DFT results

GeSi3 (space group P-4m2, tetragonal), -1.5% (100) biaxial strain; DFT-PBE (remark: without LO-TO splitting); maximum zone-center phonon frequency (no LO-TO splitting): 495 cm-1; vs measured: Si0.75Ge0.25 (diamond-type random alloy, Fd-3m): highest zone-centre phonon 502 cm⁻¹ (film, 300 K, Raman scattering)